1. barium yttrium manganese phosphide (BaYMn₄P₄) [P4/mmm], neutral phosphorus-site vacancy (4-fold site), supercell size: 40 atoms, reference: pure elements: GGA-PBEsol formation enthalpy 4.1 eV
2. Ti₂CSi [P6₃/mmc]: r²SCAN lattice parameter a 3.048 angstrom, c-axis length 12.79 angstrom [experimental value: a = 3.047, c = 12.804 Å (powder XRD)]
3. Cu2RhSe4 [P2/m], P substituting for Se (next to 2 Cu and 2 Rh), 1 in 16: HSE ΔE_sub 0.7 eV
4. Nb3Te [Pm-3n]: rev-vdW-DF2 density of states N(E) averaged over approximately E_F ± 0.4 eV 0.543 states/eV per atom
5. zinc nickel selenide (ZnNi₂Se₄) [I4₁/amd], neutral zinc-site vacancy, calculated in a cell of 28 atoms: r²SCAN+rVV10 density of states N(E) averaged over approximately E_F ± 0.4 eV 0.596 states/eV per atom
6. MnAu₃ intermetallic [P6₃/mmc], (0001) facet, thickness t = 7.0 Å: PBEsol+SOC (remark: not the ground state; doubtful) density of states N(E) averaged over approximately E_F ± 0.2 eV 0.404 states/eV per atom
7. Nb3MoN4 [Amm2], C substituting for N (next to 1 Mo and 5 Nb), 8.33% C: r²SCAN lattice parameter a 2.942 angstrom, unit-cell parameter b 5.712 angstrom, c-axis length 10.19 angstrom, average distance from the dopant site to its 6 nearest neighbors 2.217 angstrom, relative change in mean atomic volume 0.327 %
8. lanthanum zinc aluminum silicide (La₂Zn₄Al₃Si) [C222], gallium replacing zinc (site 2 of 3), substitution level 1/12: GGA-PBEsol ΔE_sub -0.3 eV